Compound & Space group & System & Functional & Remark & Result & expt. \\
\hline
CdB2SiO6 & R-3, No. 148 & - & SevenNet-0 (machine-learned potential) & without LO-TO splitting & highest zone-center phonon frequency 1213 cm-1 & - \\
ordered Ge0.25Si0.75 & I-42d, No. 122 & -1.5% [100] uniaxial strain & r²SCAN & without LO-TO splitting & highest zone-center phonon frequency 505 cm-1 & Ge0.25Si0.75 (diamond-type random alloy, Fd-3m): highest zone-centre phonon = 502 cm⁻¹ (film, 300 K, Raman scattering) \\
SbAs3O2S4 & Cm, No. 8 & - & rVV10 & - & mean distance from As to its nearest neighbour 2.144 Å; mean distance from Sb to its nearest neighbour 2.032 Å & - \\
ordered NaBr0.5Cl0.5 & P4/nmm, No. 129 & superlattice with a 2 + 2 repeat & PET-OMAD-S+D3(BJ) (machine-learned potential) & - & volume 22.8 Å³/atom & - \\